Sc₃AlO₆ (R3̄, No. 148) was studied in MACE-MPA-0 (machine-learned potential) (remark: without LO-TO splitting), where its top zone-centre optical mode equals 644 1/cm.
Within GGA-PBEsol, BaZnO₂ (barium zincate) (Cmcm, No. 63) (+2% equibiaxial strain in (010)) (remark: without LO-TO splitting) is found to have a top zone-centre optical mode of 615 1/cm.
Ba3Ga2O6 (I4/mmm) was studied in LDA (remark: without LO-TO splitting), where its top zone-centre optical mode equals 600 1/cm.
Within PET-OMat-S (machine-learned potential), La2PtAu (R-3m) (remark: without LO-TO splitting) is found to have a top zone-centre optical mode of 123 1/cm.
Ga₄As₂PSb (I4̄, No. 82) was studied in r²SCAN (remark: without LO-TO splitting), where its top zone-centre optical mode equals 338 1/cm.
Within r²SCAN, ZnPbP2 (I-42d) (+2% biaxial strain in the (001) plane) (remark: without LO-TO splitting) is found to have a top zone-centre optical mode of 322 1/cm.
Within rVV10, Sr₂NiI₆ (C2/m, No. 12) (remark: without LO-TO splitting) is found to have a top zone-centre optical mode of 199 1/cm.
GaSb (gallium antimonide) (P4₂/mnm, No. 136) was studied in HSE06 (remark: without LO-TO splitting), where its top zone-centre optical mode equals 237 1/cm. In the lab, GaSb (zinc blende, F-43m) shows a highest zone-centre phonon of 225.6 cm⁻¹ (Raman scattering).
Within GGA-PBEsol, AgAlSe₂ (silver aluminium selenide) (P6₃/mmc, No. 194) (remark: without LO-TO splitting) is found to have a top zone-centre optical mode of 388 1/cm.
PbHg₄SeTe₄ (R3m, No. 160) (with the lattice vectors of CdHg₄SeTe₄) was studied in PET-OMAD-S (machine-learned potential) (remark: without LO-TO splitting), where its top zone-centre optical mode equals 156 1/cm.
Within HSEsol, Al₃Pt (Pm3̄m, No. 221) (remark: without LO-TO splitting) is found to have a top zone-centre optical mode of 356 1/cm.
Within HSE06, CdZn4Se5 (I-4m2) (remark: without LO-TO splitting) is found to have a top zone-centre optical mode of 237 1/cm.
SrAl₂O₄ (strontium aluminate) (Ama2, No. 40) was studied in SevenNet-0 (machine-learned potential) (remark: without LO-TO splitting), where its top zone-centre optical mode equals 896 1/cm.
La₃In₂Ga (P3̄m1, No. 164) was studied in HSE06 (remark: without LO-TO splitting), where its top zone-centre optical mode equals 147 1/cm.
Mo2IrZn (P4/mmm) (on the lattice of Fe2IrZn) was studied in r²SCAN (remark: without LO-TO splitting), where its top zone-centre optical mode equals 307 1/cm.
SrCuO₆I (P312, No. 149) (under uniaxial strain of +1.5% in the [11̄00] direction) was studied in GGA-PBEsol (remark: without LO-TO splitting), where its top zone-centre optical mode equals 678 1/cm.
GeBiTe₃ (R3̄, No. 148) was studied in r2SCAN+D3(BJ) (remark: without LO-TO splitting), where its top zone-centre optical mode equals 289 1/cm.
In₄GaSb₅ (Imm2, No. 44) (+2.4% biaxial strain in (001), no Poisson relaxation) was studied in GGA-PBEsol (remark: without LO-TO splitting), where its top zone-centre optical mode equals 187 1/cm.
Within r²SCAN, Ge₉C (R3m, No. 160) (under uniaxial strain of -1.6% in the [0001] direction) (remark: without LO-TO splitting) is found to have a top zone-centre optical mode of 648 1/cm.
Within GGA-PBEsol, ScAgCd₂ (Fm3̄m, No. 225) (remark: without LO-TO splitting) is found to have a top zone-centre optical mode of 215 1/cm.
Ti₄NiAg (Cmmm, No. 65) was studied in r²SCAN (remark: without LO-TO splitting), where its top zone-centre optical mode equals 313 1/cm.
Within GAM, YAl (Pm3̄m, No. 221) (remark: without LO-TO splitting) is found to have a top zone-centre optical mode of 291 1/cm.
Au₂Al₂S₃Se (C2, No. 5) (with the lattice vectors of Ag₂Al₂S₃Se) was studied in r²SCAN (remark: without LO-TO splitting), where its top zone-centre optical mode equals 420 1/cm.
FePdCu2 (P4mm) (+1% uniaxial strain along [100]) was studied in MACE-MPA-0 (machine-learned potential) (remark: without LO-TO splitting), where its top zone-centre optical mode equals 227 1/cm.